First-principles data

GGA-PBEsol predicts that Co2B (space group Fddd) (spins alternating (100) planes) has a mean atomic volume of 8.3 Å³ per atom. In the lab, Co2B (I4/mcm) shows a volume of 8.85 Å³/atom (diffraction).